First-principles data

Within r2SCAN, cubic Ga16Os7Zr6 (Fm-3m) (remark: metallic, and in good metals electrons carry most of the heat) is found to have a Pugh ratio (K/G) of 2.66, a longitudinal sound velocity vL of 4.87 km/s, a shear wave velocity of 2.43 km/s, an average acoustic velocity of 2.73 km/s, a θD of 321 K and a glass limit of κ_lat of 0.84 W/(m·K).

SmNiO3 (Pnma) was studied in r²SCAN+U, where its Vzz(Ni) equals -0.51 ×10²¹ V/m², its Ni quadrupolar asymmetry parameter ηQ equals 0.70, its size of the Ni NMR quadrupolar coupling CQ equals 1.99 MHz and its highest pure quadrupole resonance frequency of nickel equals 1.07 MHz.

Experiment gives AgSbO3 (Fd-3m) a band gap of 2.3 eV (powder, spectroscopic ellipsometry). cubic AgSbO3 (Fd-3m) was studied in r2SCAN, where its r2SCAN-calculated gap in the absence of spin-orbit effects equals 0.95 eV.

Within r²SCAN+rVV10, MgHgSe2 (P-4m2) is found to have an ab-plane hole mass of 0.77 m₀ and a hole mass parallel to the c-axis of 1.1 m₀.